Simulation summary

hybrid DFT (HSE06) run on Mg5S4Se (No. 160) finished: calculated E_gap = 3.8 eV
RPBE run on Ga2AlN3 (P3m1), (11-20) surface, 9.5 Å film finished: CBM depth below vacuum = 3.7 eV
DFT (PBE) run on rock-salt PbTe (Fm-3m), (001) surface, 19.7 Å film finished: surface energy per unit area = 0.1 J/m^2
DFT-LDA run on Ag3AsO4 (No. 218) finished: volume per atom = 14 Å³/atom; vs measured: volume = 14.31 Å³/atom (diffraction)
DFT (PBE) run on AsFe2SbO6 (No. 160) finished: a-axis lattice constant = 5.636 Å, c-axis lattice parameter = 14.63 Å
DFT (PBEsol) run on In3NAs2 (P3m1), S substituting for As (site 2 of 2), 12.5% S finished: a-axis lattice constant = 4.024 Å, c-axis lattice parameter = 10.06 Å, average bond length at the dopant site (4 nearest neighbors) = 2.604 Å, volume change per atom = -0.533 %
PBE0 run on CdI2-type MgCl2 finished: calculated min. direct gap = 7.470 eV; vs measured: MgCl2 (R-3m): band gap = 9.2 eV
DFT (PBEsol) run on Ti4CN (No. 65) finished: DOS near EF (about ±0.2 eV) = 0.574 states/eV per atom
DFT (PBEsol) run on L21 CrRu2Si (remark: not the ground state) finished: calculated E_gap = 0.0 eV
HSE03 run on Hg2Zn2Se2TeS (No. 160) (remark: doubtful: it includes the strain energy of another functional's geometry) finished: ΔE_mix vs. R3m HgZnSeTe and R3m HgZnSeS = 19.58 meV/atom
revPBE run on β-tin Si, substitutional arsenic, 1 in 32 (remark: doubtful: it includes the strain energy of another functional's geometry) finished: substitution energy E_sub = 0.3 eV
MACE-MPA-0 (machine-learned potential) run on (11-20)-oriented TiCu surface (No. 187), 4.0 Å film finished: surface energy per unit area = 1.5 J/m^2